DFT results

Q: What does PBE+D3(BJ) give for the (11-20) surface of Ga2NAs [P3m1] (7.3 Å film) (remark: doubtful: it includes the strain energy of another functional's geometry)?
A: The surface energy is 0.31 J/m².

Q: What does PET-OMAD-S (machine-learned potential) give for Al₂In₂As₂PSb [Amm2]?
A: The shear modulus (Hill average) is 27.81 GPa, the Young's modulus (Hill average) is 71.98 GPa, the highest zone-centre vibration of the computed cell is 351.3 cm⁻¹, the energy of mixing from In2Al2P3Sb and In2Al2As3Sb in the Amm2 structure is 5.370 meV/atom, the Poisson's ratio (Hill average) is 0.294 and the Vickers hardness (empirical estimate) is 4.200 GPa.

Q: What does PBE give for MoMnBa₂O₆ [I4/mmm] (remark: doubtful: the moment doesn't fit the electron count, so bands are partly filled on this k-mesh)?
A: The largest spin moment on one atom is 4.272 μB.
Measurements on MoMnBa2O6 (cubic rock-salt-ordered double perovskite, Fm-3m) find an ordered moment of 4.04 μB (powder, for Mn, neutron diffraction).

Task: estimate the PBEsol result for a boron dopant on a germanium site (site 1 of 2) in Ge₂STe [Cm] (substituted fraction x = 1/18).
Answer: substitution energy 2.02 eV

Q: What does PBE give for FeBi₂LaO₆ [R3]?
A: The calculated widest gap near the Fermi level is 1.254 eV and the calculated gap between filled and empty levels is 1.254 eV.

Q: What does LDA give for a freestanding sheet of O1-CoO₂ [P3̄m1] (number of layers: 1)?
A: The work function is 7.96 eV.

Task: estimate the PBE result for Ni₂Co₂V₄Si₃Ge [Fmm2].
Answer: mean distance from Ge to its 4 nearest neighbours 2.412 Å

Task: estimate the PBE result for ε-TaN [P6̄2m].
Answer: calculated band gap 0.00 eV
Experiment gives it a band gap of 0 eV (ε, hexagonal, a metal, no gap).

Task: estimate the PBE+D3(BJ) result for a freestanding sheet of ScCuAsCl [R3m] (number of layers: 1).
Answer: magnetic moment 0.16 μB per atom

Q: What does PBE+D3(BJ) give for neutral aluminum on the gallium site in Al₄GaN₅ [R3m] (supercell size: 40 atoms)?
A: The calculated widest gap near the Fermi level is 3.064 eV and the calculated gap between filled and empty levels is 3.064 eV.

Q: What does SevenNet-0 (machine-learned potential) give for AlRh [R3̄m]?
A: The volume is 13.6 Å³ per atom.

Task: estimate the PBEsol result for a (110) film of AlSb (about 9 Å thick, with P for the outermost Sb).
Answer: electron affinity 4.41 eV